Computed values

1. ordered AgGa0.5Al0.5S2 (I-4, No. 82): PBEsol conduction-band effective mass 0.18 mₑ
2. BaMgTe2O7 (Ama2, No. 40), -3% uniaxial strain along [100]: r²SCAN conduction-band effective mass 1.00 mₑ
3. SrAu2O4 (I41/a, No. 88): r²SCAN conduction-band effective mass 2.14 mₑ
4. BaCa2Ti3O9 (Cmmm), on the lattice of BaSr2Ti3O9: PBE conduction-band effective mass 0.58 mₑ
5. GaAl4BN6 (Cm, No. 8), at 3 GPa: PBE+D3 conduction-band effective mass 0.36 mₑ
6. ordered Sn0.625Ge0.375O (Imm2, No. 44): r2SCAN+rVV10 conduction-band effective mass 0.25 mₑ
7. K3AgCr2O8 (P-3m1, No. 164): PBE (remark: doubtful) conduction-band effective mass 3.08 mₑ
8. ordered InSe0.5S0.5 (R3m, No. 160): PBE+D3(BJ) conduction-band effective mass 0.11 mₑ
9. wurtzite ZnS (P63mc), -3.6% uniaxial strain along [11-20]: PBEsol conduction-band effective mass 0.17 mₑ; vs measured: unstrained ZnS (P63mc): electron mass 0.28 m_e (experimental value quoted from Madelung's 1992 compilation)
10. ScBiAl2O6 (R3, No. 146), +1% biaxial strain in the (0001) plane: PBE conduction-band effective mass 0.64 mₑ
11. ZrPtS2Se2, sheet, +3% uniaxial strain along a shortest lattice vector: WC conduction-band effective mass 0.41 mₑ
12. LaLuAl2O6 (P-3m1, No. 164), +1.5% biaxial strain in the (11-20) plane: r²SCAN conduction-band effective mass 0.40 mₑ
13. GaB5N6 (P-62m): GFN1-xTB (tight binding) (remark: doubtful: it relaxed to a cell whose proportions differ from the given one's by over 8%) conduction-band effective mass 1.24 mₑ
14. Cd2Nb2O7 (Fd-3m): PBEsol conduction-band effective mass 0.32 mₑ
15. m-ZrO2, -4.5% biaxial strain in the (001) plane, other dimensions held: PBEsol conduction-band effective mass 1.22 mₑ
16. CdSiCS (P3m1, No. 156), -1.5% uniaxial strain along [0001], other dimensions held: PBEsol conduction-band effective mass 0.32 mₑ
17. ScSb2FeO6 (R3m): PBEsol (remark: doubtful) conduction-band effective mass 2.93 mₑ
18. wurtzite GaP (P63mc, No. 186), +2.4% uniaxial strain along [11-20], other dimensions held: PBEsol conduction-band effective mass 0.17 mₑ; vs measured: GaP (F-43m): electron mass 0.25 m_e (n-type, cyclotron mass, B along [100], pulsed-field cyclotron resonance)
19. PbGeSi4N8 (R3m, No. 160): LDA conduction-band effective mass 0.33 mₑ
20. GaAlN2 (P3m1): PBE+D3(BJ) conduction-band effective mass 0.25 mₑ
21. ordered Sn0.1Si0.4Ge0.5 (I-4, No. 82), +1.6% uniaxial strain along [001], other dimensions held: GFN1-xTB (tight binding) conduction-band effective mass 0.29 mₑ
22. InGaP2 (Cm), +0.75% uniaxial strain along [100]: r2SCAN+D4 conduction-band effective mass 0.10 mₑ; vs measured: InGaP2 (alloy, F-43m): electron mass 0.092 m_e (film, optically detected cyclotron resonance)
23. ZnH2O2, 2D sheet: PBEsol+D3(BJ) conduction-band effective mass 0.48 mₑ
24. BaCaF2Cl2 (P4mm): LDA conduction-band effective mass 0.56 mₑ
25. SrLa2P2Cl2 (Cc): PBEsol conduction-band effective mass 1.38 mₑ
26. AlGaP2 (P3m1), +2% biaxial strain in the (0001) plane: GLLB-SC conduction-band effective mass 0.16 mₑ
27. YLuSi2O7 (C2): PBE conduction-band effective mass 0.51 mₑ
28. perovskite CsCaF3, +2% biaxial strain in the (001) plane: LDA conduction-band effective mass 0.45 mₑ
29. ordered Sn2.25Si0.75O4 (C222, No. 21): PW91 (remark: doubtful) conduction-band effective mass 0.49 mₑ
30. GaTe, sheet: PBE conduction-band effective mass 0.28 mₑ
31. ordered WSe1.25Te0.75 (P3m1, No. 156), -1.5% uniaxial strain along [1-100]: LDA (remark: doubtful) conduction-band effective mass 0.45 mₑ
32. ordered W0.5Mo0.5Se0.25Te1.75 (P3m1, No. 156), -3% biaxial strain in the (0001) plane, other dimensions held: rev-vdW-DF2 conduction-band effective mass 0.44 mₑ